Calculations on Ba2Rh2Sn in #15 with r2SCAN yield a formation energy per atom of -0.50 eV/atom.
Calculations on Lu3CuO6 in #2 with r²SCAN+U yield a bulk modulus of 167 GPa.
Calculations on Zn2Ge2SbAs3 in #5 with AMSET without the carriers' screening of phonons (r²SCAN's bands fitted to HSE06's, with spin-orbit coupling) yield an AMSET carrier mobility at an n-type doping level of 10¹⁹ cm⁻³ and T = 300 K of 1715 cm²/Vs.
Calculations on Ga4GeSb2Se in #121 with HSE06 yield a calculated Eg^dir of 0.65 eV.
Calculations on Ba2ZnWO6 in Fm-3m with r2SCAN yield a bulk modulus of 142 GPa.
Calculations on stoiberite (Cu5V2O10) with HSE06, on the structure from r²SCAN+U, of the electrons alone, at long wavelengths yield a double refraction of 0.142 and an optical refractive index of 2.143.
With r²SCAN+DMFT at 600 K with J = 0.5 eV and a fixed double counting, paramagnetic, with an assumed rate for phonons, we obtain for inverse Heusler Fe2CoSi in F-43m (j: 0.5, double counting: fixed, bands: r2scan, kelvin: 600) an electrical resistivity ρ of the paramagnetic phase at 600 K from DMFT of 121 micro-ohm cm.
Calculations on Si5Se6 in R-3m (no spin) with r²SCAN+D4 yield a volume per atom of 24.9 Å3/atom.
With r2SCAN, we obtain for NaSrP in #189 a volume per atom of 25.3 Å3/atom.
With HSE06, we obtain for CrTi2O5 in #2 (temperature: 600) a relative contribution of four-phonon processes to the scattering of heat-carrying modes at 600 K, from the Boltzmann transport equation with HSE06 of 6.7 % and a mean free path above which phonons carry half of the heat at 600 K (Boltzmann transport, HSE06) of 21.9 nm.
With revTPSS, we obtain for TcIn in #139 a net magnetic moment μ of 0.00 μ_B/atom.
Calculations on La2ZnPdO6 in #14 (temperature: 300) with Boltzmann equation in the hybrid HSE06 yield an average κL at 300 K (HSE06, BTE) of 3.89 W/(m K), a lattice thermal conductivity along the least conductive direction at 300 K (BTE, HSE06) of 3.27 W/(m K), a HSE06 Boltzmann-transport lattice thermal conductivity anisotropy (highest/lowest direction) at 300 K of 1.34, an avg. phonon linewidth/frequency (300 K, BTE, HSE06) of 2.84 % and an off-diagonal share of the lattice thermal conductivity at 300 K in an HSE06 BTE calculation of 11.75 %.
Calculations on MnTi2S6 in P-3m1 with HSE06 yield a calculated band gap of 0.64 eV.
With PBEsol, we obtain for a (100) slab of NaB6 in #221 a surface energy σ of 1.55 J/m^2.
Calculations on parkerite (Ni3Bi2S2) with r²SCAN+rVV10 yield a plasma frequency along the a axis of 4.12 eV, a b-axis plasma frequency of 3.91 eV, an unscreened plasma frequency along c of 3.95 eV and an intraband plasma frequency maximised over crystal directions of 4.18 eV.
Calculations on Hg2CdTe2S in #119 (start: HSE06) with G0W0@HSE06 with spin-orbit coupling yield an energy margin of the topological classification (G0W0) of 0.51 eV and a signed inversion gap at the G0W0 level (negative when bands are inverted) of 0.51 eV.
Calculations on ZrCu2Si2 in #139 with r2SCAN yield a lowest optical phonon frequency ω_opt(Γ) of 149 cm-1 and a maximum phonon frequency ω_max at the Gamma point (no NAC) of 526 cm-1.
Measurements on AgCuZnSnSe4 (alloy, I-4) find a band gap of 1.12 eV (film). Calculations on kesterite AgCuZnSnSe4 with HSE06 yield a calculated Eg^dir of 0.77 eV.
Calculations on Mn2GeO6 in #162 with HSE06 yield a calculated Eg^dir of 3.03 eV.
With PBEsol, with the gap widened to HSE06's, we obtain for BaCu2O2 in #141 an electronic part of the relative permittivity after widening the bandgap to that of HSE06 of 5.1 and a static dielectric constant with the band gap corrected to the HSE06 value of 16.2.
Calculations on HfSiAs in #129 with the Boltzmann equation for a metal (on r²SCAN's electron-phonon coupling, with PBEsol's spin-orbit correction) yield an electron λ_mfp (300 K, r2SCAN, any SOC correction applied) of 8.9 nm, a phonon contribution to the electrical resistivity at 300 K at the r2SCAN level, with any spin-orbit coupling (SOC) correction included of 19.41 micro-ohm cm, an electrical resistivity of a square nanowire 8 nm wide at 300 K (r2SCAN, with any SOC correction) of 30.5 micro-ohm cm, a Drude momentum relaxation time of electrons at 300 K in r2SCAN, with any spin-orbit coupling correction included of 9.8 fs, a resistivity anisotropy ρ_max/ρ_min of 4.92 and an electron-phonon resistivity at 300 K along the direction of highest conductivity of 14.26 micro-ohm cm.
Calculations on Sc6GeSe5 in C2/m with PBEsol yield a density ρ of 5.16 g/cc, a formation energy ΔEcp relative to the most competing phases of 7 meV/atom and a DOS(EF) of 0.47 per eV per atom.
With r2SCAN, we obtain for Zr2SnN in P63/mmc a density ρ of 7.56 g/cc, a formation energy ΔEcp relative to the most competing phases of 54 meV/atom, a cohesive energy per atom of 6.08 eV/atom and a DOS(EF) of 0.42 per eV per atom.
With r²SCAN+rVV10, we obtain for ZnIn2SnO6 in #146 a dn_avg/dP of -3.86 10⁻³ per GPa, a max. stress optical coefficient (SOC) of 4.31 per TPa, a maximum M2 (longitudinal acoustic mode) of 3.25 10⁻¹⁵ s³/kg and a highest value of the Brillouin figure n⁷p²/(ρv) of 114.8 10⁻⁹ m² s/kg.